First-principles data

Calculations on a (041)-oriented surface of SmSnBi (Cmcm) with r2SCAN+rVV10 yield a surface energy per unit area of 1.0 J m-2.
With r2SCAN+rVV10, we obtain for CaAg₂S₂ (P4₁2₁2) an atomic volume of 20 Å³/atom.
Calculations on Cd5OSe4 (I-4m2) with Boltzmann equation in r2SCAN yield a r2SCAN BTE coherent share of κ_lat at 300 K of 4.55 %, a κph anisotropy (most conductive over least conductive direction) at T = 300 K in r2SCAN of 1.62, a r2SCAN phonon thermal conductivity κph in the direction of poorest heat conduction at 300 K of 1.93 W m⁻¹ K⁻¹, a mean phonon Γ/ω (r2SCAN, 300 K) of 2.9 % and an orientation-averaged phonon thermal conductivity at 300 K from r²SCAN Boltzmann transport calculations of 2.72 W m⁻¹ K⁻¹.
With DFT (r2SCAN), we obtain for NaSi₂N₃ (Cmc2₁) a computed Kane energy at the minimum direct band gap of 0.09 eV.
Experimentally, PbSe (Fm-3m) has a formation enthalpy of -99.26 kJ/mol (powder, oxide-melt solution calorimetry). With r2SCAN+rVV10, we obtain for PbSe (Cmcm) a ΔHf of -0.6 eV per atom.
Calculations on Ag₅Zn₄ (I4/mmm) with phonons alone in r2SCAN, at 300 K yield an electron mean free path λ at 300 K (r2SCAN, with any SOC correction) of 14.5 nm and a resistivity due to phonon scattering at 300 K, calculated with the r2SCAN functional and any correction for spin-orbit interaction of 6.29 micro-ohm cm.
Calculations on Th₂SI₂ (R3̄m) with rev-vdW-DF2 yield an atomic volume of 32 Å³/atom.
Calculations on a (101̄2)-oriented surface of Hf₂GaN (P6₃/mmc) with r2SCAN+rVV10 yield a surface energy per unit area of 2.2 J m-2.
With hybrid DFT (HSE06), we obtain for ZnMnSi₂O₆ (C2/c) a cutoff MFP giving half of the total lattice thermal conductivity at 300 K by the BTE with the HSE06 hybrid functional of 12.0 nm and a Γ_4ph/Γ_total of heat-carrying modes (300 K, BTE, HSE06) of 10.8 %.
With DFT (r2SCAN), we obtain for HfZr3S6 (C2/m) a D_calc of 5.28 g/cm^3, an energy above the convex hull of competing phases of 5 meV/atom, an E_coh of 5.95 eV per atom and a density of states at the Fermi energy of 0.45 per eV per atom.
With DFT (r2SCAN), we obtain for the (10-14) surface of Sc2GeSe (R-3m) a surface energy per unit area of 0.7 J m-2.
With G0W0@PBEsol, we obtain for Rb₂Bi₂O₅ (P4/mmm) (start: PBEsol) an inelastic lifetime τ of 2 eV electrons from PBEsol-based G0W0 of 2.9 fs, an inelastic mean free path λ for electrons at 2 eV from one-shot GW with a PBEsol starting point of 2.12 nm, a quasihole lifetime at 2 eV from one-shot GW on top of PBEsol of 3.8 fs, a hole IMFP at 2 eV from PBEsol-based G0W0 of 0.4 nm and an inelastic mean free path λ for electrons at 5 eV from one-shot GW with a PBEsol starting point of 1.5 nm.
Calculations on Ba₂NiGa (R3m) with r2SCAN+rVV10 yield a net spin moment of 0.0 μ_B/atom.
Calculations on Li2SnSiS4 (I-42m) with an optimally tuned hybrid (PBE-based) yield a tuned short-range exact-exchange admixture of 29.0 % and a Wannier spread Ω of the orbital used for tuning of 2.46 Å².
With r2SCAN+rVV10, we obtain for Cd₂ZnS₃ (Cmc2₁) a bulk modulus of 69 GPa.
When Cr3C2 (Pnma) is measured, the volume is 9.02 Å³/atom (diffraction). Calculations on tongbaite (Cr₃C₂) with DFT (r2SCAN) yield an atomic volume of 9 Å³/atom.